Simulation summary

Compound & Space group & System & Theory & Magnetic moment [Bohr magnetons per atom] & experimental value \\
\hline
Pt8Co2ZnHg & I4/mmm & - & vdW-DF2 & 0.45 & - \\
NiPt2Zn & P4/mmm, no. 123 & - & LAK & 0.32 & - \\
CoCu5 & Cmmm, no. 65 & - & LDA & 0.18 & - \\
FeLuNO & P4/mmm, no. 123 & - & r2SCAN & 1.00 & - \\
BaEuGe4Ir2Ru2 & C222, no. 21 & - & r2SCAN & 0.69 & - \\
hexagonal CoGeMn & - & +3% uniaxial strain along [11-20] & PBEsol+SOC & 1.09 & CoGeMn (hexagonal Ni2In-type, P63/mmc): saturation moment per atom = 0.9267 μB (literature measurement) \\
CrVZr2 & R-3m, no. 166 & - & HISS & 0.52 & - \\
InMn & P6/mmm, no. 191 & +2% uniaxial strain along [11-20] & HSE06 & 2.02 & - \\